Formula	Symmetry	Method	Result	measured
Co4GaAl3 intermetallic	Pmmm, #47	r²SCAN+rVV10	density of electronic states g(E) within roughly 0.4 eV on either side of the Fermi level 0.489 states/eV per atom	-
SnGeSi4	P3m1, #156	vdW-DF3-opt2	density of electronic states g(E) within roughly 0.4 eV on either side of the Fermi level 0.091 states/eV per atom	-
copper iron sulfide (CuFeS2)	C2, #5	DFT-LDA	density of electronic states g(E) within roughly 0.4 eV on either side of the Fermi level 0.909 states/eV per atom	-
TiCo2Sn intermetallic	I4/mmm, #139	GGA-PBEsol	density of electronic states g(E) within roughly 0.4 eV on either side of the Fermi level 0.545 states/eV per atom; spin polarisation near the Fermi level 1.90 %; highest Gamma-point phonon wavenumber of the calculated cell 267.1 cm^-1; largest local magnetic moment (spin contribution) 1.033 μ_B	TiCo2Sn (Fm-3m): ordered moment 1.03 μB (for Co, Moment per Co)